Computed values

Within PBEsol, orthorhombic AuCuK<sub>2</sub>I<sub>4</sub> [Fmm2] (compare: mixture) is found to have a PBEsol equilibrium volume of 37.23 Å³ per atom and a PBEsol formation enthalpy ΔH<sub>f</sub> at 0 K of -0.723 eV/atom.

Within PBEsol, cubic PtMgGe [F-43m] (compare: structure) is found to have a PBEsol equilibrium volume of 18.26 Å³ per atom and a PBEsol formation enthalpy ΔH<sub>f</sub> at 0 K of -0.566 eV/atom.

Within PBEsol, tetragonal CaLi<sub>2</sub>F<sub>4</sub> [I4/mmm] (compare: mixture) is found to have a PBEsol equilibrium volume of 10.44 Å³ per atom and a PBEsol formation enthalpy ΔH<sub>f</sub> at 0 K of -3.357 eV/atom.

monoclinic Ga<sub>2</sub>GeO<sub>5</sub> [C2/m] (compare: mixture) was studied in PBEsol, where its PBEsol equilibrium volume equals 11.68 Å³ per atom and its PBEsol formation enthalpy ΔH<sub>f</sub> at 0 K equals -1.843 eV/atom.

PtS-type PtO (compare: mixture) was studied in PBEsol, where its PBEsol equilibrium volume equals 12.68 Å³ per atom and its PBEsol formation enthalpy ΔH<sub>f</sub> at 0 K equals -0.281 eV/atom. When it is measured, the volume is 12.34 Å³/atom (diffraction) and the formation enthalpy is -71.6 kJ/mol (298 K).